At the rigid-ion Morse (force field) level, Zn₂MgO₃ (Cm) (under biaxial strain of +2% in the (010) plane) shows a mean atomic volume of 12.0 Å³/atom.
At the PBE level, SnTa₃ (Pm3̄m) shows a mean atomic volume of 19.0 Å³/atom. Experimentally, SnTa3 (Pm-3n) has a volume of 18.36 Å³/atom (diffraction).
According to GFN1-xTB (tight binding), GaIn₆PAs₆ (R3m) has a mean atomic volume of 27.0 Å³/atom.
At the PET-OMat-S (machine-learned potential) level, Cr2As (P4/nmm) shows a mean atomic volume of 13.4 Å³/atom. Experiment gives it a volume of 13.64 Å³/atom (diffraction).
At the PBEsol level, LaKO2 (P63/mmc) shows a mean atomic volume of 21.7 Å³/atom. As measured, LaKO2 (R-3m) has a volume of 18.49 Å³/atom (diffraction).
According to PET-OMat-S (machine-learned potential), KLiNb2O6 (R3m) (+0.8% biaxial strain in the (0001) plane) has a mean atomic volume of 17.5 Å³/atom.
At the MACE-MPA-0 (machine-learned potential) level, AlGa₃InSb₅ (Imm2) (under biaxial strain of +1.2% in the (001) plane) shows a mean atomic volume of 31.3 Å³/atom.
At the r2SCAN+rVV10 level, CdMgTe₂ (P4̄m2) shows a mean atomic volume of 34.0 Å³/atom.
According to PBE, Ni₂YP₂ (I4/mmm) has a mean atomic volume of 14.2 Å³/atom.
At the PBE level, CoNaO₂ (Pmmn) shows a mean atomic volume of 10.7 Å³/atom.
According to MACE-MPA-0 (machine-learned potential), Nb₂TaCN₂ (P3m1) (under biaxial strain of +1.5% in the (0001) plane) has a mean atomic volume of 11.4 Å³/atom.
At the r2SCAN level, zinc-blende GaSb (F-43m) shows a mean atomic volume of 28.7 Å³/atom.
According to PBE, GaBi (Pm-3m) has a mean atomic volume of 26.9 Å³/atom.
At the PET-OMAD-S (machine-learned potential) level, PtPdGeSi (Pm) (under biaxial strain of -2% in the (001) plane) shows a mean atomic volume of 15.1 Å³/atom.
According to rev-vdW-DF2, ReVS₄ (P6̄m2) (under an applied pressure of 6 GPa) has a mean atomic volume of 15.4 Å³/atom.
According to PET-OMat-S (machine-learned potential), Ni₅PtCo₃Fe₃ (Pm) (-1.2% strain applied along the [001] axis) has a mean atomic volume of 11.4 Å³/atom.
According to PET-OMat-S (machine-learned potential), NiPt₃GeSi₃ (Pm) has a mean atomic volume of 14.9 Å³/atom.
According to rev-vdW-DF2, Mo₂S₃Se (P3m1) has a mean atomic volume of 18.2 Å³/atom.
According to PBE, alpha-ZnSO₄ has a mean atomic volume of 12.0 Å³/atom. In the lab, it shows a volume of 11.48 Å³/atom (diffraction).
At the PET-MAD-S 1.6 (machine-learned potential) level, Zn₃K₂N₂Te (P6/mmm) (under an applied pressure of 0.5 GPa) shows a mean atomic volume of 25.1 Å³/atom.
According to PBEsol, Nb₂Ta₂TiHfC₆ (P3m1) has a mean atomic volume of 11.0 Å³/atom.
At the r2SCAN level, PdCoNbY (Amm2) (under an applied pressure of 6 GPa) shows a mean atomic volume of 17.1 Å³/atom.
At the LDA level, ZrTiSr₂O₆ (P4/mmm) shows a mean atomic volume of 12.7 Å³/atom.
According to r2SCAN, Cd₂Na₄CS₂ (P4/mmm) has a mean atomic volume of 20.7 Å³/atom.